How well do first-principles methods describe CeIr2Ge2 (P4/nmm)?

Volume: calculated: SevenNet-l3i5 (machine-learned potential) 18.46 Å³/atom; DFT-r2SCAN 18.24 Å³/atom; DFT-PBE 18.45 Å³/atom; DFT (LDA) 17.42 Å³/atom; DFT-PBEsol 17.79 Å³/atom | measured: 18.14 Å³/atom (diffraction)
Lattice constant c: calculated: DFT-PBEsol 10.06 Å | measured: 10.098 Å (CaBe2Ge2 type); 10.09 Å (diffraction)
Lattice constant a: calculated: DFT-PBEsol 4.205 Å | measured: 4.24 Å (diffraction); 4.246 Å (CaBe2Ge2 type)